| crystal | space group | system | theory | remark | result | experimental value |
|---|---|---|---|---|---|---|
| InAlS3 | Cm | under uniaxial strain of -1% in the [010] direction | PBE+D3(BJ) | - | longest In–neighbour distance in the first coordination sphere 2.675 Å; average lateral strain 0.176 % | - |
| GaAlNP | P-6m2 | - | PBE | doubtful | density of states N(E) averaged over approximately EF ± 0.2 eV 0.079 states/eV per atom | - |
| LiGaSiO4 | C2/m | - | r²SCAN | - | ⟨dNN⟩ (Li site, 6-fold coordination) 2.059 Å | - |
| RbVBr3 | P63/mmc | - | r²SCAN | - | magnetization M 0.60 μB/atom | - |
| PtAl3 | P2/m | - | PBE | - | density 6.805 g/cm³; mean nearest-neighbour distance 2.562 Å; a 3.122 Å; unit-cell edge length b 4.571 Å; c lattice constant 4.842 Å; lattice angle β of the conventional cell 102.9 deg | - |
| TiMoTe4 | - | freestanding sheet, +1% uniaxial strain along the shortest lattice vector | PBEsol | - | a 3.311 Å; unit-cell edge length b 6.436 Å; mean nearest-neighbour distance 2.729 Å; thickness between the outermost atoms 4.169 Å; min. Ti–1NN distance 2.723 Å; longest Ti–neighbour distance in the first coordination sphere 3.311 Å | - |
| tetragonal BaO2 | I4/mmm | +2% uniaxial strain along [100], other dimensions held | WC | - | conduction-band effective mass 0.55 m_0 | - |
| C15 CaPd2 | Fd-3m | at 1.5 GPa | SevenNet-l3i5 (machine-learned potential) | without LO-TO splitting | maximum zone-center phonon frequency (no LO-TO splitting) 243 cm⁻¹ | - |
| ordered W0.5Mo0.5S2 | P-6m2 | under uniaxial strain of +2% in the [1-100] direction | PBE+D3(BJ) | - | energy difference ΔE with respect to the unstrained lattice 4.543 meV per atom; applied uniaxial stress (σ > 0 for tension) 4.314 GPa | - |
| cerium(IV) oxide | I41/amd | - | PBE | - | computed VBM–CBM gap 1.68 eV | CeO2 (Fm-3m): optical gap = 3.25 eV (from O 2p to Ce 4f states, at an unstated temperature, by diffuse reflectance) |
| ordered CoGe0.4Si0.6 | P4/mmm | (001) in-plane biaxial strain of +0.75% | PBEsol | - | density of states N(E) averaged over approximately EF ± 0.2 eV 0.671 states/eV per atom; near-EF spin polarization -28.74 %; largest atomic spin magnetic moment 0.550 Bohr magnetons; energy difference ΔE with respect to the unstrained lattice 1.008 meV per atom; average of the two in-plane principal stresses (tension taken as positive) 1.537 GPa | - |
| stannous oxide | - | freestanding sheet, biaxial strain ε∥ = +1% | LDA | - | energy difference ΔE with respect to the unstrained lattice 1.858 meV per atom; average in-plane stress σ2D (+ tensile, − compressive) 0.826 N/m | - |